{"formula": "K2CaCo2F8", "sg": "R-3m", "xc": "r2SCAN", "largest single-site spin moment (m_max) [μB]": 2.700}
{"formula": "Nb2VPd7Ni2", "sg": "Pmmn", "xc": "PBE", "largest single-site spin moment (m_max) [μB]": 0.650}
{"formula": "Co6ScAs4", "sg": "P-6m2", "xc": "PBE", "largest single-site spin moment (m_max) [μB]": 0.290}
{"formula": "CrLiAsO4", "sg": "Pnma", "xc": "r2SCAN", "largest single-site spin moment (m_max) [μB]": 3.690}
{"formula": "MgAgCoF6", "sg": "P-31c", "xc": "PBE+U", "largest single-site spin moment (m_max) [μB]": 3.220}
{"formula": "MnS", "sg": "Cmc21", "xc": "HSE03", "largest single-site spin moment (m_max) [μB]": 4.317, "measured": "MnS (α, Fm-3m): ordered moment = 5 μB (for Mn, low temperature, neutron diffraction)"}
{"formula": "Co2Ta4B", "sg": "Fd-3m", "xc": "PBE", "largest single-site spin moment (m_max) [μB]": 0.460}
{"formula": "SnAl4Mn", "sg": "C2221", "xc": "PBE", "largest single-site spin moment (m_max) [μB]": 3.010}
{"formula": "RhMn4Li7O12", "sg": "C2", "xc": "rSCAN", "largest single-site spin moment (m_max) [μB]": 3.647}
{"formula": "Pt2Gd3CaSi6", "sg": "P6/mmm", "xc": "PBE+U", "largest single-site spin moment (m_max) [μB]": 6.980}
{"formula": "V3MnLi2O8", "sg": "R3m", "xc": "PBEsol", "largest single-site spin moment (m_max) [μB]": 4.082}
{"formula": "spinel Ni2CoO4", "sg": "Fd-3m", "xc": "r2SCAN", "largest single-site spin moment (m_max) [μB]": 0.000}
{"formula": "V3BaO8", "sg": "P21/m", "xc": "PBE+U", "largest single-site spin moment (m_max) [μB]": 1.010}
{"formula": "Gd2Mo3Si4", "sg": "P21/c", "xc": "PBE+U", "largest single-site spin moment (m_max) [μB]": 6.900}
{"formula": "Hf6Fe7Ga16", "sg": "I4/mmm", "xc": "PBE", "largest single-site spin moment (m_max) [μB]": 1.650}
{"formula": "CoKAsO4", "sg": "R-3", "xc": "PBE+U", "largest single-site spin moment (m_max) [μB]": 2.730}
{"formula": "FeVRbF7", "sg": "Cmcm", "xc": "PBE+U", "largest single-site spin moment (m_max) [μB]": 3.790}
{"formula": "SnCoCuAg", "sg": "F-43m", "case": "external pressure of 10 GPa", "xc": "WC", "remark": "doubtful", "largest single-site spin moment (m_max) [μB]": 0.000}
{"formula": "ferric vanadate (FeVO4)", "sg": "Cmcm", "case": "+0.75% shear, axes [001] and [010]", "xc": "r2SCAN", "remark": "not the ground state", "largest single-site spin moment (m_max) [μB]": 4.127, "strain energy per atom [meV per atom]": 0.142, "shear stress component [GPa]": 0.517, "measured": "unstrained FeVO4 (P-1): ordered moment = 4.51 μB (for Fe, the largest of three sites, along the ellipse's major axis, at 2 K, by neutron diffraction)"}
{"formula": "Ni4Mn3CaO12", "sg": "Im-3", "xc": "PBE+U", "largest single-site spin moment (m_max) [μB]": 3.900}
{"formula": "Fe4NiMgO8", "sg": "R3m", "case": "-2.4% equibiaxial strain in (0001), other strain components zero", "xc": "LDA+U", "remark": "not the ground state", "largest single-site spin moment (m_max) [μB]": 4.188}
{"formula": "barium nickel fluoride (BaNiF4)", "sg": "Cmc21", "case": "-0.75% uniaxial deformation along [100]", "xc": "LAK", "largest single-site spin moment (m_max) [μB]": 1.785, "measured": "unstrained BaNiF4 (Cmc21): ordered moment = 2 μB (for Ni, approximate; moments along b axis)"}
{"formula": "CrAuO2", "sg": "R-3m", "xc": "PBE0", "remark": "not the ground state", "largest single-site spin moment (m_max) [μB]": 2.905}
{"formula": "Ni3SO6", "sg": "R3", "case": "spins alternating (10-10) planes", "xc": "PBEsol+U", "largest single-site spin moment (m_max) [μB]": 1.771}
{"formula": "NaCoP2O7", "sg": "C2", "xc": "PBE+U", "largest single-site spin moment (m_max) [μB]": 3.150}
{"formula": "Cd2SbVO6", "sg": "Cmc21", "xc": "r2SCAN", "largest single-site spin moment (m_max) [μB]": 1.710}
{"formula": "MnCdSe2", "sg": "C2/m", "case": "biaxially strained by +0.5% in the (010) plane", "xc": "PBEsol", "largest single-site spin moment (m_max) [μB]": 4.142, "strain energy per atom [meV per atom]": 0.321, "average in-plane stress (σxx + σyy)/2 (tensile > 0) [GPa]": 0.578}
{"formula": "VNaSe2", "sg": "R-3m", "xc": "r2SCAN", "largest single-site spin moment (m_max) [μB]": 1.909}
{"formula": "Ni6MnO8", "sg": "R-3m", "case": "+0.5% biaxial strain in the (0001) plane", "xc": "PBE", "largest single-site spin moment (m_max) [μB]": 2.760, "average in-plane stress (σxx + σyy)/2 (tensile > 0) [GPa]": 1.245}
{"formula": "oxygen-deficient perovskite Mn2Ca2O5", "sg": "Pbam", "xc": "r2SCAN", "largest single-site spin moment (m_max) [μB]": 3.670}
{"formula": "MnCdTe2", "sg": "Cm", "xc": "LDA", "largest single-site spin moment (m_max) [μB]": 4.026}
{"formula": "La3TiAl2O9", "sg": "P4/mmm", "xc": "vdW-DF", "remark": "doubtful", "largest single-site spin moment (m_max) [μB]": 0.506}